Computed values

* EuFe₂Ge₂ [#139]: r²SCAN rigidity modulus 40 GPa, Young's modulus of elasticity 103 GPa
* cinnabar mercury(II) telluride [#152]: r2SCAN+rVV10 rigidity modulus 14 GPa, Young's modulus of elasticity 36 GPa; vs measured: HgTe (F-43m): shear modulus = 14.7 GPa, Young's modulus = 39.4 GPa (290 K, Hill average from single-crystal stiffnesses)
* ErFe₄P₂ [#136], NM calculation: r²SCAN rigidity modulus 120 GPa, Young's modulus of elasticity 305 GPa
* ScFe₄P₁₂ [#204]: r²SCAN rigidity modulus 119 GPa, Young's modulus of elasticity 289 GPa
* rock-salt YP [Fm-3m]: GGA-PBE rigidity modulus 59 GPa, Young's modulus of elasticity 145 GPa
* BaSiF₆ (barium fluosilicate) [#166]: r²SCAN rigidity modulus 29 GPa, Young's modulus of elasticity 75 GPa
* ScPdAl [Pnma]: r²SCAN rigidity modulus 31 GPa, Young's modulus of elasticity 85 GPa
* LiCuAuSn [P-3m1]: r²SCAN rigidity modulus 36 GPa, Young's modulus of elasticity 93 GPa
* Ni10Si3O16 [R-3m]: r2SCAN+U rigidity modulus 107 GPa, Young's modulus of elasticity 275 GPa
* ReMn₃ [#223], NM calculation: GGA-PBE rigidity modulus 58 GPa, Young's modulus of elasticity 164 GPa
* RbSn₂Ta₃O₁₀ [#38]: r²SCAN rigidity modulus 21.1 GPa, Young's modulus of elasticity 59 GPa
* Li₂ZrP₂ [#164]: r²SCAN rigidity modulus 54 GPa, Young's modulus of elasticity 128 GPa
* ScV2B6 [R-3m]: r²SCAN rigidity modulus 239 GPa, Young's modulus of elasticity 546 GPa
* rutile-type manganous fluoride: r2SCAN+U rigidity modulus 30 GPa, Young's modulus of elasticity 81 GPa; vs measured: shear modulus = 30.84 GPa (rutile, 298 K, Hill average from single-crystal elastic constants, resonance)
* WReRuGa [#216]: GGA-PBE rigidity modulus 110 GPa, Young's modulus of elasticity 291 GPa
* KMnO2 [Cmcm]: r2SCAN+rVV10 rigidity modulus 20 GPa, Young's modulus of elasticity 52 GPa